Computed values

[HSE06] MnCr2SiSe6 in R3, -1% biaxial strain in the (0001) plane: calculated Eg = 0.7 eV
[r2SCAN+rVV10] SnHfS3Te in P3m1: density = 5.752 g/cc, mean nearest-neighbour (NN) spacing = 2.628 Å, a-axis length = 3.740 Å, unit-cell parameter c = 12.42 Å, average distance from the Hf site to its 6 nearest neighbors = 2.564 Å
[HSE06] silicon(IV) selenide in C2/c: density = 3.964 g/cc, mean nearest-neighbour (NN) spacing = 2.275 Å, a-axis length = 9.249 Å, cell length b = 16.48 Å, unit-cell parameter c = 9.339 Å, β (conventional cell) = 118.8 degrees; vs experiment: SiSe2 (Ibam): density = 3.65 g/cm³
[rVV10] CS14 in R-3m, at 6 GPa: hole eff. mass (directional harmonic avg.) = 1.480 m_e
[HSE06+D3(BJ)] C8H12O4 in P-1, at 2 GPa (remark: without LO-TO splitting): highest-frequency Γ mode without LO–TO splitting = 3685 1/cm
[r2SCAN] ScZrBi intermetallic in I4/mmm, -1.5% biaxial strain in the (110) plane: out-of-plane strain ε⊥ for the (110) orientation = 1.074 %
[LDA] PbTe in Pm-3m: mean density of states in a window of roughly ±0.2 eV centred on EF = 0.641 states/eV per atom, average vF = 7.053 10⁵ m/s
[PBEsol] Ge2Se5 in C2/m (remark: doubtful: the gap is so narrow that the bands may be inverted): hole eff. mass (directional harmonic avg.) = 0.092 m_e
[PBEsol] CrV3C2N2 in P-6m2: magnetization M = 0.1 μB per atom
[LDA] gold silver oxide AuAgO2 in R-3m (remark: without LO-TO splitting): highest-frequency Γ mode without LO–TO splitting = 543 1/cm
[r2SCAN] TaTiNb5Pd intermetallic in Immm: E_f = 0.0 eV/atom
[r2SCAN] IrPtNi3Al5 intermetallic in P4mm, +1.2% biaxial strain in the (001) plane: out-of-plane strain ε⊥ for the (001) orientation = -1.514 %
[HSE06+D3] epsilon-indium(II) selenide: calculated direct gap Eg,dir = 1.220 eV; vs experiment: band gap = 1.31 eV (4 K, near-band-edge photoluminescence peak)
[PBEsol] Heusler VFe2Al, -1% biaxial strain in the (001) plane (remark: without LO-TO splitting): highest-frequency Γ mode without LO–TO splitting = 401 1/cm
[HSE06] cobalt phosphoselenide in P213, on the lattice of CoPS: calculated direct gap Eg,dir = 2.100 eV
[PBEsol] Fe3Pd3Pt2Ni2 intermetallic in Pm, +5.4% shear strain between [100] and [010]: mean nearest-neighbour (NN) spacing = 2.479 Å, shortest Fe–neighbor distance in the first coordination shell = 2.387 Å, d_max from Fe to its first coordination shell = 2.956 Å
[HSE06] ZrMo2SiC4 in P3m1 (remark: doubtful: it includes the strain energy of another functional's geometry): E_f = 0.1 eV/atom
[WC] manganese palladium arsenide MnPd5As in P4/mmm, spins up-up-down: mean density of states in a window of roughly ±0.4 eV centred on EF = 0.421 states/eV per atom, DOS spin polarization near EF = 11.19 %, largest atomic spin magnetic moment = 4.106 μB
[SG4] RhLi7 intermetallic in Fm-3m: bulk modulus = 28 GPa
[optPBE-vdW] zirconium iridium copper silicide Zr2Ir3CuSi4 in P-4m2, +3% biaxial strain in the (001) plane (remark: doubtful): energy difference ΔE with respect to the unstrained lattice = 9.204 meV/atom
[MACE-MPA-0 (machine-learned potential)] strontium calcium iridium sulfide Sr2CaIrS6 in P21/c: average volume per atom = 23 Å^3/atom
[HSE12] BaAg2GeS3Se in P21, -2% biaxial strain in the (100) plane: calculated direct gap Eg,dir = 1.932 eV
[r2SCAN] Hf3NbC2Si2 in P3m1: mean density of states in a window of roughly ±0.4 eV centred on EF = 0.392 states/eV per atom
[PET-OMat-S (machine-learned potential)] HfZr4Zn5 intermetallic in P4/mmm, -1.6% uniaxial strain along [100]: energy difference ΔE with respect to the unstrained lattice = 0.748 meV/atom, uniaxial stress (+ tensile, − compressive) = -0.823 GPa